{"compound": "SnSiO4", "space_group": "P-42_1m", "system": "(100) surface, 8.9 Å thick film", "method": "HSE06@PBE", "ionization potential (IP) [eV]": 9.0}
{"compound": "h-WO3", "space_group": "P6/mmm", "system": "(11-20) surface, 12.3 Å thick film", "method": "PBE", "ionization potential (IP) [eV]": 7.0}
{"compound": "BiS2 (bismuth sulfide)", "space_group": "C2/m", "system": "(001) surface, 13.2 Å thick film", "method": "PBEsol", "ionization potential (IP) [eV]": 4.9}
{"compound": "α-SnSe", "space_group": "Pnma", "system": "sheet, 4 layers", "method": "rev-vdW-DF2", "ionization potential (IP) [eV]": 4.5, "experiment": "SnSe (orthorhombic (GeS-type, Pnma)): ionisation energy = 4.92 eV ((100) face, XPS secondary cut-off)"}
{"compound": "α-quartz SiO2", "space_group": "P3_221", "system": "(0001) surface, 16.4 Å thick film", "method": "HSE06@PBE", "ionization potential (IP) [eV]": 9.7, "experiment": "SiO2 (amorphous): ionisation energy = 9.4 eV"}
{"compound": "2H-SiC", "space_group": "P63mc", "system": "(10-10) surface, 10.7 Å film, hydrogen-capped", "method": "PBEsol", "ionization potential (IP) [eV]": 4.9}
{"compound": "PbO (lead oxide)", "space_group": "P4/nmm", "system": "freestanding sheet, number of layers: 2", "method": "r2SCAN+rVV10", "ionization potential (IP) [eV]": 4.5}
{"compound": "monoclinic InSe", "space_group": "C2/m", "system": "sheet, 2 layers", "method": "r2SCAN+D4", "ionization potential (IP) [eV]": 5.6}
{"compound": "Li2AgP (lithium silver phosphide)", "space_group": "P6_3/mmc", "system": "(0001) surface, 11.5 Å thick film", "method": "r2SCAN", "ionization potential (IP) [eV]": 2.1}
{"compound": "Mo3SSe3Te2", "system": "neutral Se vacancy (site 2 of 3) in a sheet, 27 atoms/cell", "method": "PBE", "remark": "doubtful", "ionization potential (IP) [eV]": 5.2}
{"compound": "Cd2MgS3 (cadmium magnesium sulfide)", "space_group": "P3m1", "system": "(11-20) surface, 6.1 Å thick film", "method": "optB86b-vdW", "ionization potential (IP) [eV]": 6.1}
{"compound": "MgZnSe2", "space_group": "P63mc", "system": "(10-10) surface, 3.6 Å film", "method": "PBE", "ionization potential (IP) [eV]": 6.0}